Experimentally, CoFe (phase not stated) has a density of 8031 kg/m³. We ran GGA-PBEsol on CoFe (space group P4/mmm) and found that its crystal density is 8.848 g/cm^3, its avg. NN distance rNN is 2.430 Å, its a-axis length is 2.430 Å, its lattice constant c is 10.94 Å and its mean Co-site bond distance (CN = 12) is 2.449 Å. Measurements on ZrZn2 (Fd-3m) find a volume of 16.86 Å³/atom (diffraction). When C15 ZrZn2 is calculated with PET-MAD-S 1.6 (machine-learned potential), the average volume per atom is 16.4 Å3/atom.